DFT results

At the PBE+D3(BJ) level, a Sb-for-Se substitution (Sb_Se) (site 1 of 2) in Ga4TeSe2S (P3m1) (substitution level 1/8) (remark: doubtful) shows a total spin moment m_s of the cell of 0.093 μ_B and a largest local magnetic moment (spin contribution) of 0.019 μ_B.
At the DFT-HSE06 level, a neutral Sn vacancy (V_Sn) in Sn2TiZrS8 (C2/m) (periodic cell with 24 atoms) shows a calculated largest E_g near the Fermi energy of 1.193 eV and a calculated HOMO-LUMO gap of 1.193 eV.
According to DFT (LDA), As substituting for Ge (next to 2 Si and 2 Sn) in SnSi3CGe3 (Pm) (8.33% As) has a near-Fermi-level density of states (DOS, window half-width ≈ 0.4 eV) of 0.154 states/eV per atom.
According to DFT-PBE, a Co-for-Cu substitution (Co_Cu) (site 2 of 3) in CuPt (P3m1) (16.7% Co-doped) has a near-Fermi-level density of states (DOS, window half-width ≈ 0.4 eV) of 0.713 states/eV per atom, a degree of spin polarisation around E_F of -22.27 %, a total spin moment m_s of the cell of 2.145 μ_B and a largest local magnetic moment (spin contribution) of 1.817 μ_B.
At the DFT-r2SCAN level, H4CdZnO4 (P2/m) (remark: doubtful: it includes the strain energy of another functional's geometry) shows an enthalpy of formation of -1.20 eV atom⁻¹.
At the RPBE level, a (10-10) slab of MgLi5 (P-62m) (d_slab = 4.6 Å) shows a near-Fermi-level density of states (DOS, window half-width ≈ 0.2 eV) of 0.518 states/eV per atom.
At the DFT-PBEsol level, a Pb-for-Ge substitution (Pb_Ge) in PdCo3GeSi3 (R3) (substitution level 1/4) shows a ΔE_sub of 2.42 eV.
According to PBE+D3(BJ), a (11-20) slab of AgSrAs (P63/mmc) (d_slab = 8.9 Å) has a conduction band minimum below the vacuum level of 3.32 eV.
According to DFT (LDA), a (100) slab of PtTiSi2 (Pmn21) (d_slab = 3.6 Å) (remark: doubtful: the gap is so narrow that the bands may be crossed or inverted) has a calculated minimum direct band gap of 0.061 eV.
At the DFT-PBE level, a (001) slab of AlAg (I41/amd) (d_slab = 10.5 Å) shows a surface energy γ of 0.93 J m-2.
At the DFT-PBEsol level, TaLaO4 (P2/c) shows an average volume per atom of 13.6 A^3/atom. As measured, TaLaO4 (Cmc21) has a volume of 13.72 Å³/atom (diffraction).
At the r2SCAN+D3(BJ)-ATM level, a sheet of In3TeSeS (Cm) (2 layers) (remark: doubtful) shows a valence band maximum below the vacuum level of 5.62 eV.
At the DFT (LDA) level, the (010) surface of BaSe2 (C2/c) (9.6 Å film) shows a calculated band gap E_g of 0.76 eV.
At the DFT-PBE level, a (11-20) slab of PtAs2 (P-3m1) (d_slab = 9.0 Å) shows a vacuum work function of 4.76 eV.
At the DFT-PBE level, a C-for-N substitution (C_N) (next to 3 Al and 1 Ga) in AlGa2N3 (P3m1) (substitution level 1/12) (remark: doubtful: the moment doesn't fit the electron count, so bands are partly filled on this k-mesh) shows a total spin moment m_s of the cell of 0.506 μ_B and a largest local magnetic moment (spin contribution) of 0.147 μ_B.
According to optB88-vdW, a (10-10) slab of SnPb2SeTe2 (P-3m1) (d_slab = 15.7 Å) has a calculated minimum direct band gap of 0.548 eV.
At the rVV10 level, a Bi-for-Te substitution (Bi_Te) in MoSeTe (P-6m2) (substitution level 1/8) (remark: doubtful: the moment doesn't fit the electron count, so bands are partly filled on this k-mesh) shows a total spin moment m_s of the cell of 0.750 μ_B and a largest local magnetic moment (spin contribution) of 0.095 μ_B.
At the PBE0@PBE level, a (11-20) slab of AlGaN2 (P3m1) (d_slab = 6.3 Å) shows a calculated band gap E_g of 4.26 eV.
According to HSE06@PBE, a (001) slab of scheelite ZrGeO4 (d_slab = 7.9 Å) has a calculated minimum direct band gap of 5.949 eV.
At the DFT (LDA) level, a freestanding sheet of r-BN (R3m) (2-layer) shows an effective mass of electrons of 0.50 m_e.
At the HSE06@PBE level, a freestanding sheet of β-GaSe (3-layer) shows a calculated band gap E_g of 2.00 eV. When GaSe (P63/mmc) is measured, the band gap is 3.5 eV (film, doped, 1 layer, 77 K, scanning tunnelling spectroscopy).
According to DFT-PBE, a freestanding sheet of BC17 has a vacuum work function of 5.38 eV.
According to HSE06@PBE, a (110) slab of beta-GaN (d_slab = 11.1 Å) has a conduction band minimum below the vacuum level of 3.83 eV. In the lab, GaN (wurtzite, P63mc) shows an electron affinity of 4.1 eV (298 K).
According to PET-OMAD-S (machine-learned potential), a (010) slab of TiZrC2 (Pmmn) (d_slab = 4.8 Å) has a surface energy γ of 2.77 J m-2.